3C-silicon carbide | r2SCAN | theoretical direct gap E_g,dir: 5.056 eV; vs lab value: smallest direct gap = 6.0 eV (cubic, 300 K)
HfZr3O8 [C2/m] | rSCAN | theoretical direct gap E_g,dir: 4.174 eV
GeSi3O8 [C2/m], +1.5% biaxial strain in the (010) plane | PBE | theoretical direct gap E_g,dir: 3.454 eV
ordered CdS0.25Se0.25Te0.5 [No. 156], +1% uniaxial strain along [0001] | HSE06 | theoretical direct gap E_g,dir: 0.673 eV
Sr2BiTaO6 [No. 38], at 3 GPa | PBEsol | theoretical direct gap E_g,dir: 1.784 eV
Pb3CdS4 [No. 166] | LDA | theoretical direct gap E_g,dir: 0.503 eV
Tl3SbS3 [No. 160], +2.25% uniaxial strain along [11-20] | HSE06@PBE | theoretical direct gap E_g,dir: 1.770 eV
Cs2SiF6 (cesium fluorosilicate) [No. 225] | PBEsol+D3 | theoretical direct gap E_g,dir: 7.527 eV
TlCdCl3 (thallium cadmium chloride) [No. 221] | r2SCAN0 | theoretical direct gap E_g,dir: 5.195 eV
perovskite potassium magnesium fluoride [No. 221], +3% biaxial strain in the (001) plane | HSE06@PBE | theoretical direct gap E_g,dir: 9.465 eV
Rb2TeO3 (rubidium tellurite) [No. 12], +2% biaxial strain in the (010) plane, other dimensions held | HSE06@PBE | theoretical direct gap E_g,dir: 4.999 eV
NaBiO2 [P4mm] | HSE06 | theoretical direct gap E_g,dir: 2.147 eV
SnGeSiSe6 [No. 3], +1.6% biaxial strain in the (100) plane | HSE06@PBE | theoretical direct gap E_g,dir: 1.041 eV
ordered Cs0.5K0.5GeBr3 [No. 6], on the lattice of CsRbGe2Br6 | PBEsol | theoretical direct gap E_g,dir: 3.018 eV
ordered Ge1.5Si1.5N4 [No. 174], -1.5% biaxial strain in the (0001) plane | PBE0@PBE | theoretical direct gap E_g,dir: 5.736 eV
ordered Hf0.5Zr0.5Se2 [No. 88] | HSE06@PBE | theoretical direct gap E_g,dir: 1.692 eV
zinc blende ZnS, +2% biaxial strain in the (111) plane, other dimensions held | GW (G0W0@LDA) | theoretical direct gap E_g,dir: 2.895 eV; vs lab value: unstrained ZnS (cubic, F-43m): band gap = 3.68 eV (298 K)
ordered MoSe0.25Te1.75 [No. 156] | r2SCAN | theoretical direct gap E_g,dir: 0.651 eV
WSeS (tungsten sulfoselenide) [No. 187], -1.2% biaxial strain in the (0001) plane | LDA | theoretical direct gap E_g,dir: 1.730 eV; vs lab value: WSeS (alloy, P63/mmc): optical gap = 1.77 eV (1 layer, micro-photoluminescence peak)
ordered In0.5Ga0.5N [No. 115] | HSE06@PBE | theoretical direct gap E_g,dir: 1.150 eV; vs lab value: In0.5Ga0.5N (alloy, wurtzite, P63mc): band gap = 1.75 eV (film, 295 K, optical absorption)
BiAsSe2Te [No. 160] | PBE0@PBE | theoretical direct gap E_g,dir: 1.233 eV
SrAl2TiO6 [R32], at 2.5 GPa | HSE06 | theoretical direct gap E_g,dir: 3.176 eV
Ge2As2Te5 [No. 164] | HSE06 | theoretical direct gap E_g,dir: 0.622 eV
ordered Hf0.25Zr0.75S2 [No. 38] | PBE0@PBE | theoretical direct gap E_g,dir: 2.653 eV